Q: What does revM06 give for C4H20B4Cl2N2O6 (space group #2) (under 1 GPa pressure)?
A: The calculated E_g^dir is 7.362 eV.

Q: What does WC give for lanthanum aluminate (space group #11)?
A: The calculated E_g^dir is 4.314 eV.
Experimentally, LaAlO3 (R-3c) has a band gap of 5.6 eV (single crystal, optical measurement).

Task: estimate the PBEsol result for LiNbO3-type zinc metagermanate (space group #161) (under 1.5 GPa pressure).
Answer: calculated E_g^dir 1.710 eV

Q: What does HSE06 give for C10O10Re2 (space group #15)?
A: The calculated E_g^dir is 3.817 eV.